Computed values

NbVSiO$_{5}$ (space group C2/c) by r2SCAN+U (remark: not an altermagnet) => current spin polarization along the optimal direction 0.00 %, largest altermagnetic band splitting 0.00 eV, mean altermagnetic spin-splitting energy ⟨ΔE⟩ 0.000 eV
V$_{2}$MoSe$_{6}$ (space group C2/m) by r2SCAN+rVV10 => maximum atomic magnetic moment μ$_{max}$ 0.86 Bohr magnetons, spontaneous magnetization 0.00 T, absolute DOS spin polarization at E$_{F}$ 0.00 %, energy gain of the FM state over the most stable alternative spin configuration -16 meV per magnetic atom
HfMo$_{2}$O$_{5}$ (space group Pm$\bar{3}$n) by r2SCAN meta-GGA => calculated E$_{g}$ 0.0 eV
Hf$_{4}$MnCo$_{3}$ (space group Im$\bar{3}$m), (211) surface by r2SCAN+rVV10 => specific surface energy 2.7 J/m²
MgZnBeO$_{3}$ (space group P1) by r2SCAN meta-GGA => total magnetic moment per atom 0.0 μB/atom
CoNi (space group Pnma) by DFT (PBEsol) => ΔE$_{f}$ 0.0 eV/atom
Y$_{5}$Pb$_{3}$ (space group P6$_{3}$/mcm) by r2SCAN+rVV10 (remark: the magnetic order is undecided) => maximum atomic magnetic moment μ$_{max}$ 0.04 Bohr magnetons, spontaneous magnetization 0.02 T, absolute DOS spin polarization at E$_{F}$ 0.00 %, energy gain of the FM state over the most stable alternative spin configuration 0.1 meV per magnetic atom
GeSe6Y2Zr (space group P21/m) by r2SCAN+rVV10 => total magnetic moment per atom 0.0 μB/atom
CoF$_{3}$ (space group Pnma) by r2SCAN+U => atomic volume 12 A^3/atom [expt.: CoF3 (R-3c): volume = 12.09 Å³/atom (diffraction)]
Mn$_{2}$Au$_{2}$O$_{5}$ (space group P$\bar{1}$) by r2SCAN+U => calculated E$_{g}$ 0.0 eV
Ti7Mn8Ga (space group Pm-3m) by r2SCAN meta-GGA => elastic shear modulus 59 GPa, Young modulus 135 GPa
Tl$_{2}$TeO$_{6}$ (space group P2/c) by r2SCAN+rVV10 => atomic volume 13 A^3/atom